| Compound | Symmetry | System | Method | Result | lab value |
|---|---|---|---|---|---|
| ILi | Fm-3m | -2% [001] uniaxial strain | DFT (PBEsol) | density 4.374 g/cm³; average nearest-neighbor distance 2.891 Å; shortest I nearest-neighbour distance 2.891 Å; longest I–neighbour distance in the first coordination sphere 2.964 Å; mean transverse strain ε_trans 0.480 % | unstrained ILi (Fm-3m): density = 4.01 g/cm³ (initial density of shock-compression sample) |
| B2 AlCo | - | -0.5% isotropic strain within the (001) plane | DFT (PBEsol) | density 6.381 g/cm³; average nearest-neighbor distance 2.440 Å; shortest Co nearest-neighbour distance 2.440 Å; longest Co–neighbour distance in the first coordination sphere 2.440 Å; out-of-plane strain normal to (001) 0.427 % | unstrained AlCo (B2, Pm-3m): density = 6.14 g/cm³ (from lattice parameters) |
| Ni2Si2Y | I4/mmm | - | DFT (PBEsol) | density 5.989 g/cm³; average nearest-neighbor distance 2.428 Å; a-axis length 3.926 Å; c lattice constant 9.442 Å; ⟨d⟩ from the Y site to its 18 NNs 3.100 Å | a = 3.963, c = 9.544 Å (powder X-ray diffraction) |
| NiWMoAl | F-43m | - | DFT (PBEsol) | density 10.78 g/cm³; average nearest-neighbor distance 2.635 Å; a-axis length 6.085 Å; ⟨d⟩ from the Ni site to its 8 NNs 2.635 Å | - |
| Cu2BrCl | P-4m2 | - | DFT (PBEsol) | density 4.998 g/cm³; average nearest-neighbor distance 2.325 Å; mean nearest-neighbour (NN) distance of bromine for a coordination number of 4 2.423 Å; mean nearest-neighbour (NN) distance of chlorine for a coordination number of 4 2.293 Å | - |
| ordered Mg0.5Cd0.5S | P3m1 | - | DFT (PBEsol) | density 3.523 g/cm³; average nearest-neighbor distance 2.474 Å; a-axis length 4.079 Å; c lattice constant 13.14 Å; ⟨d⟩ from the S site to its 4 NNs 2.487 Å | - |
| In | I4/mmm | - | DFT (PBEsol) | density 7.465 g/cm³; average nearest-neighbor distance 3.252 Å | density = 7.31 g/cm³ (A6, 298 K) |
| rock-salt CZr | - | -1.5% [110] uniaxial strain | DFT (PBEsol) | density 6.795 g/cm³; average nearest-neighbor distance 2.322 Å; shortest Zr nearest-neighbour distance 2.322 Å; longest Zr–neighbour distance in the first coordination sphere 2.340 Å; mean transverse strain ε_trans 0.336 % | unstrained CZr (Fm-3m): density = 6730 kg/m³ |
| Al2TiW | P4/mmm | - | DFT (PBEsol) | density 7.709 g/cm³; average nearest-neighbor distance 2.732 Å; a-axis length 2.732 Å; c lattice constant 8.245 Å; ⟨d⟩ from the W site to its 12 NNs 2.788 Å | - |
| Lu | P63/mmc | - | DFT (PBEsol) | density 10.58 g/cm³; average nearest-neighbor distance 3.332 Å; a-axis length 3.444 Å; c lattice constant 5.347 Å; ⟨d⟩ from the Lu site to its 12 NNs 3.388 Å | density = 9.84 g/cm³ (α, hcp, 293 K), a = 3.5, c = 5.55 Å (cph) |
| BaAlSi | P-6m2 | - | DFT (PBEsol) | density 3.966 g/cm³; average nearest-neighbor distance 2.830 Å; a-axis length 4.286 Å; c lattice constant 5.064 Å; ⟨d⟩ from the Si site to its 3 NNs 2.475 Å | - |
| zinc-blende SeZn | F-43m | -2.4% [001] uniaxial strain | DFT (PBEsol) | density 5.404 g/cm³; average nearest-neighbor distance 2.434 Å; shortest Zn nearest-neighbour distance 2.434 Å; longest Zn–neighbour distance in the first coordination sphere 2.434 Å; mean transverse strain ε_trans 0.919 % | unstrained SeZn (cubic, F-43m): density = 5.3 g/cm³ |
| Al2NP | P-4m2 | - | DFT (PBEsol) | density 2.783 g/cm³; average nearest-neighbor distance 2.059 Å; a-axis length 3.478 Å; c lattice constant 4.881 Å; ⟨d⟩ from the N site to its 4 NNs 1.982 Å | - |
| B2PSb | P-4m2 | - | DFT (PBEsol) | density 4.996 g/cm³; average nearest-neighbor distance 2.065 Å; mean nearest-neighbour (NN) distance of phosphorus for a coordination number of 4 2.015 Å; mean nearest-neighbour (NN) distance of antimony for a coordination number of 4 2.217 Å | - |
| beta′-AgMg | - | - | DFT (PBEsol) | density 6.195 g/cm³; average nearest-neighbor distance 2.844 Å; a-axis length 3.284 Å; ⟨d⟩ from the Mg site to its 8 NNs 2.844 Å | density = 6.05 g/cm³ (beta', single crystal, 250 K), a = 3.305 Å (CsCl type (B2)) |
| antifluorite Rb2Se | Fm-3m | -2.25% isotropic strain within the (001) plane | r2SCAN meta-GGA | density 3.267 g/cm³; average nearest-neighbor distance 3.456 Å; shortest Rb nearest-neighbour distance 3.456 Å; longest Rb–neighbour distance in the first coordination sphere 3.456 Å; out-of-plane strain normal to (001) 1.838 % | unstrained Rb2Se (Fm-3m): density = 3.22 g/cm³ |